Calculated properties

With HSE06, we obtain for Rb2SnI6 (Fm-3m) a calculated minimum direct energy gap of 0.68 eV.
With r2SCAN, we obtain for Fe₉N₈ (R3m, No. 160) a calculated minimum direct energy gap of 0.32 eV.
Calculations on CuFrCl₃ (C2/c, No. 15) with r2SCAN+rVV10 yield a calculated minimum direct energy gap of 0.94 eV.
With r2SCAN+U, we obtain for FeCuF₆ (R3̄, No. 148) a calculated minimum direct energy gap of 1.86 eV.
Calculations on NaAs (P2₁/c, No. 14) with HSE06 yield a calculated minimum direct energy gap of 1.23 eV.
Measurements on InNaCs2F6 (Fm-3m) find a density of 4.87 g/cm³ (K2NaCrF6 type, X-ray density). Calculations on elpasolite InNaCs₂F₆ with HSE06 yield a calculated minimum direct energy gap of 7.78 eV, a crystal density of 4.76 g cm⁻³ and a decomposition energy (negative if stable) of -45 meV/atom.
Calculations on Cd(NH3)I2 (R3m) with HSE06 yield a calculated minimum direct energy gap of 3.45 eV.
Calculations on VCu₂RbSe₄ (Ama2, No. 40) with PBE yield a calculated minimum direct energy gap of 0.96 eV.
In the lab, MoCaSr2O6 (P21/c) shows an optical gap of 2.7 eV (at room temperature, from the onset of optical absorption). With r2SCANh, we obtain for monoclinic double perovskite MoCaSr₂O₆ a calculated minimum direct energy gap of 3.66 eV, a crystal density of 4.93 g cm⁻³ and a decomposition energy (negative if stable) of -20 meV/atom.
Calculations on HfLu₂O₅ (C2/c, No. 15) with HSE06 yield a calculated minimum direct energy gap of 6.31 eV.
With HSE06, we obtain for Au₂CsN (Fd3̄m, No. 227) a calculated minimum direct energy gap of 2.60 eV.
Calculations on Ta₄SrO₁₁ (P6₃22, No. 182) with HSE06 yield a calculated minimum direct energy gap of 5.23 eV and a crystal density of 7.85 g cm⁻³.
Calculations on Zr₂HgO₄F₂ (Imm2, No. 44) with r2SCANh yield a calculated minimum direct energy gap of 4.96 eV, a crystal density of 7.14 g cm⁻³ and a decomposition energy (negative if stable) of 39 meV/atom.
With HSE06, we obtain for IrCaBaH₅ (P4mm, No. 99) a calculated minimum direct energy gap of 0.95 eV.
Calculations on BeSiN2 (Cm) with HSE06 yield a calculated minimum direct energy gap of 5.59 eV.
Calculations on PdNi₂F₆ (P4₂/mnm, No. 136) with r2SCAN+U yield a calculated minimum direct energy gap of 2.27 eV.
With HSE06, we obtain for BiAgSe₂ (Fd3̄m, No. 227) a calculated minimum direct energy gap of 1.85 eV.
With HSE06, we obtain for PtK₂O₂ (Immm, No. 71) a calculated minimum direct energy gap of 3.08 eV, a crystal density of 5.86 g cm⁻³ and a decomposition energy (negative if stable) of -38 meV/atom.
Calculations on Li2Mn2OS2 (I4/mmm) with HSE06 yield a calculated minimum direct energy gap of 3.34 eV.
With HSE06, we obtain for KMn2VS4 (P2) a calculated minimum direct energy gap of 2.24 eV.
Calculations on Li₃B₁₃N₁₄ (P1, No. 1) with r2SCANh yield a calculated minimum direct energy gap of 3.99 eV, a crystal density of 2.06 g cm⁻³ and a decomposition energy (negative if stable) of 32 meV/atom.
Experimentally, TiO2 (anatase, I41/amd) has a smallest direct gap of 3.5 eV. Experimentally, TiO2 (rutile, P42/mnm) has a density of 4.26 g/cm³ (specific gravity). With r2SCANh, we obtain for TiO2 (Pnma) a calculated minimum direct energy gap of 4.70 eV, a crystal density of 2.72 g cm⁻³ and a decomposition energy (negative if stable) of 69 meV/atom.
Calculations on W₂LuNaO₈ (I4̄m2, No. 119) with HSE06 yield a calculated minimum direct energy gap of 5.59 eV.
With HSE06, we obtain for BiAgOS (Pcca, No. 54) a calculated minimum direct energy gap of 2.49 eV.